Calculated properties

Formula & Space group & Case & Method & Remark & Result & expt. \\
\hline
hexagonal-diamond Ge & P6$_3$/mmc, No. 194 & applied [11-20]–[0001] shear of +3.6% & AM05 & - & lowest optical phonon frequency at Γ (imaginary shown as negative) 51.08 cm⁻¹ & - \\
In4Ga3AlN8 & P3m1 & - & MACE-MPA-0 (machine-learned potential) & - & lowest optical phonon frequency at Γ (imaginary shown as negative) 40.43 cm⁻¹ & - \\
NbMo$_4$ & I4/mmm, No. 139 & - & MACE-MPA-0 (machine-learned potential) & - & lowest optical phonon frequency at Γ (imaginary shown as negative) 54.58 cm⁻¹ & - \\
AgAl2Au & Cmmm & - & LDA & - & lowest optical phonon frequency at Γ (imaginary shown as negative) -93.83 cm⁻¹ & - \\
ordered Cd$_{0.375}$Hg$_{0.375}$Zn$_{0.25}$Se & Cmm2, No. 35 & (001) in-plane biaxial strain of +0.8% & r2SCAN & - & lowest optical phonon frequency at Γ (imaginary shown as negative) 18.66 cm⁻¹ & - \\
ZrBeSi & P6$_3$/mmc, No. 194 & (10-10) in-plane biaxial strain of -1.5% & PBEsol & - & lowest optical phonon frequency at Γ (imaginary shown as negative) 189.1 cm⁻¹ & - \\
TiWAs2 & Imm2 & -1% biaxial strain in the (010) plane & PBEsol & - & lowest optical phonon frequency at Γ (imaginary shown as negative) 139.4 cm⁻¹ & - \\
hexagonal MoP & - & (0001) in-plane biaxial strain of -1.5% & PBE & - & lowest optical phonon frequency at Γ (imaginary shown as negative) 405.1 cm⁻¹ & - \\
cubic perovskite BaMoO$_3$ & Pm-3m, No. 221 & (110) in-plane biaxial strain of +3% & MACE-MPA-0 (machine-learned potential) & - & lowest optical phonon frequency at Γ (imaginary shown as negative) 76.02 cm⁻¹ & - \\
ScInO$_3$ & R-3c, No. 167 & - & SevenNet-0 (machine-learned potential) & - & lowest optical phonon frequency at Γ (imaginary shown as negative) -138.7 cm⁻¹ & - \\
wurtzite ZnSe & - & - & PBEsol & - & lowest optical phonon frequency at Γ (imaginary shown as negative) 54.65 cm⁻¹ & - \\
α-RbAlF4 & P4/mbm & - & PBE & - & lowest optical phonon frequency at Γ (imaginary shown as negative) 38.25 cm⁻¹; average high-frequency dielectric constant 2.044; orientationally averaged refractive index in the long-wavelength limit 1.430; birefringence n$_∥$ − n$_⊥$ relative to the optic axis -0.012 & - \\
ordered Ba$_{0.5}$Ca$_{0.5}$Mg$_2$As$_2$ & P2/m, No. 10 & - & PET-OMAD-S (machine-learned potential) & - & lowest optical phonon frequency at Γ (imaginary shown as negative) 82.29 cm⁻¹ & - \\
NaAlSi & P4/nmm, No. 129 & (001) in-plane biaxial strain of +1.5% & PET-OMat-S (machine-learned potential) & - & lowest optical phonon frequency at Γ (imaginary shown as negative) 108.6 cm⁻¹ & - \\
cubic ScN & - & (111) in-plane biaxial strain of +2% & PBEsol & - & lowest optical phonon frequency at Γ (imaginary shown as negative) 269.7 cm⁻¹ & - \\
GeS & - & sheet, on the lattice of GeSe & PBE & - & lowest optical phonon frequency at Γ (imaginary shown as negative) 79.41 cm⁻¹ & - \\
alpha-WO$_3$ & P4/nmm, No. 129 & - & r2SCAN & - & lowest optical phonon frequency at Γ (imaginary shown as negative) -156.0 cm⁻¹ & - \\
MgSiO$_3$ & R32, No. 155 & - & PBEsol & - & lowest optical phonon frequency at Γ (imaginary shown as negative) 220.5 cm⁻¹; average high-frequency dielectric constant 3.263; orientationally averaged refractive index in the long-wavelength limit 1.806; birefringence n$_∥$ − n$_⊥$ relative to the optic axis 0.010 & MgSiO3 (Pbca): electronic permittivity 2.76 (along a, 60 K, polarised infrared reflectance); MgSiO3 (clinoenstatite, P21/c): refractive index 1.66 (at 589 nm); MgSiO3 (enstatite, Pbca): size of the birefringence 0.009 (single crystal, at 589 nm, natural gem mineral) \\
W$_2$CoNi & P4/mmm, No. 123 & - & PET-OMat-S (machine-learned potential) & not the ground state & lowest optical phonon frequency at Γ (imaginary shown as negative) 97.68 cm⁻¹ & - \\
ScSbSe$_2$Te & - & 2D sheet, in-plane ε$_{xx}$ = ε$_{yy}$ = +2% & PET-OMat-S+D3(BJ) (machine-learned potential) & - & lowest optical phonon frequency at Γ (imaginary shown as negative) 50.11 cm⁻¹ & - \\
ordered AlP$_{0.5}$As$_{0.5}$ & P-4m2, No. 115 & (001) in-plane biaxial strain of -2.4% & PBE & - & lowest optical phonon frequency at Γ (imaginary shown as negative) 115.6 cm⁻¹; average high-frequency dielectric constant 8.794 & - \\
LiSi$_2$ & P-3m1, No. 164 & - & PBE & - & lowest optical phonon frequency at Γ (imaginary shown as negative) 170.1 cm⁻¹ & - \\
HgBe$_7$S$_6$Te$_2$ & P3m1, No. 156 & - & SevenNet-0 (machine-learned potential) & - & lowest optical phonon frequency at Γ (imaginary shown as negative) 25.10 cm⁻¹ & - \\
ordered Hg$_{0.5}$Zn$_{0.5}$Se$_{0.5}$Te$_{0.5}$ & P3m1, No. 156 & (11-20) in-plane biaxial strain of +3% & PET-OMat-S (machine-learned potential) & - & lowest optical phonon frequency at Γ (imaginary shown as negative) 30.22 cm⁻¹ & - \\